DFT results

ordered ZnS0.375Se0.625 (space group R3m, #160), neutral Se vacancy (site 4 of 5), 48-atom cell, from the pure elements
functional: MACE-MPA-0 (machine-learned potential)
energy of formation: 3.50 eV

Ba3Pd2Ga2 (space group Immm), (010) surface, 9.8 Å film
functional: DFT-r2SCAN
E_surf: 0.63 J m⁻²

ordered ZnSe0.75Te0.25 (space group Pmm2, #25), Bi substituting for Te, 1 in 4
functional: r2SCAN+D3(BJ)
energy of substitution: 1.74 eV

alpha-Zn3V2O8, Ti substituting for Zn (site 2 of 2), 1 in 6
functional: mBEEF
calculated largest Eg near the Fermi energy: 2.253 eV
calculated E_LUMO − E_HOMO: 0.423 eV
expt.: undoped Zn3V2O8 (Cmce): band gap 2.96 eV (powder, UV-vis absorption edge with integrating sphere)